DFT results

r2SCAN meta-GGA run on IrPt₂Si₃ (No. 123) (remark: without LO-TO splitting) finished: maximum zone-center phonon frequency (no LO-TO splitting) = 317 cm^-1
PET-OMat-S+D3(BJ) (machine-learned potential) run on delafossite InAgO₂, -3% [112̄0] uniaxial strain (remark: without LO-TO splitting) finished: maximum zone-center phonon frequency (no LO-TO splitting) = 587 cm^-1 [observed: unstrained InAgO2 (3-layer polytype, R-3m): highest zone-centre phonon = 614 cm⁻¹ (powder, Raman)]